DFT results

| formula | space group | case | experiment | method | remark | result |
|---|---|---|---|---|---|---|
| ScIn3C2S2 | R-3m | - | - | DFT-PBEsol | - | density of states within about 0.4 eV of the Fermi energy 0.258 states/eV per atom; enthalpy of mixing ΔH_mix from the R-3m end members Sc2CS and In2CS 32.30 meV per atom |
| YbTl3 | Pm-3m | (111) surface, 5.4 Å film | - | SevenNet-l3i5 (machine-learned potential) | - | surface energy γ 0.28 J m-2 |
| Ca2LaN2 | R-3m | (11-20)-oriented surface, 5.5 Å film | - | r²SCAN+SOC | - | density of states within about 0.2 eV of the Fermi energy 0.310 states/eV per atom |
| Pd7Cu | Fm-3m | Co replacing Cu, 1 in 4 | - | hybrid DFT (HSE06) | doubtful | density of states within about 0.4 eV of the Fermi energy 0.537 states/eV per atom; total spin magnetic moment of the cell 14.3 μB |
| HfS3 | P2_1/m | - | a = 5.114, b = 3.608, c = 8.974 Å (monoclinic ZrSe3-type, powder XRD, on the paper's own axes) | r²SCAN+rVV10 | - | length of lattice vector a 5.105 Å; lattice parameter b 3.596 Å; lattice constant c 8.985 Å |
| Cs2MgFeC6N6 | Fm-3m | - | - | DFT-PBEsol | - | length of lattice vector a 10.34 Å |
| Nb4Cr4CN3 | Amm2 | Cl replacing N (site 2 of 2), 1 in 6 | - | hybrid DFT (HSE06) | - | density of states within about 0.4 eV of the Fermi energy 0.258 states/eV per atom |
| Zr4ZnIn | C2/m | (110)-oriented surface, 10.9 Å film | - | hybrid DFT (HSE06) | - | density of states within about 0.2 eV of the Fermi energy 0.461 states/eV per atom |
| FeCo2Ni | R3m | (11-20)-oriented surface, 7.4 Å film | - | PET-OMat-S (machine-learned potential) | - | surface energy γ 2.44 J m-2 |
| Bi2S2Se | - | neutral Bi on the S site in a sheet, 35-atom cell | - | DFT (LDA) | doubtful | vacuum work function 6.09 eV |
| Sn3PtS5Te3 | Cm | Bi replacing Sn (site 1 of 3), 1 in 6 | - | rVV10 | - | substitution energy E_sub 0.56 eV |
| Y2FeNiGe4 | Amm2 | (010) surface, 6.1 Å film | - | DFT (r2SCAN) | doubtful | magnetic moment 0.35 μ_B/atom |
| Mg2Zn3S4Se | I-4m2 | (100)-oriented surface, 3.9 Å film | - | optPBE-vdW | doubtful: it includes the strain energy of another functional's geometry | surface energy γ 0.51 J m-2 |
| YAu | Cmcm | (100) surface, 9.2 Å film | - | r²SCAN+SOC | - | calculated energy gap 0.00 eV |
| MoNi2 | - | (001)-cut slab, about 11 Å thick, with Si for the outermost Ni | - | DFT (LDA) | - | vacuum work function 5.14 eV |
| In5Al | Cmmm | neutral vacant In site (site 3 of 3), 36-atom cell | - | HSE12 | - | density of states within about 0.4 eV of the Fermi energy 0.391 states/eV per atom |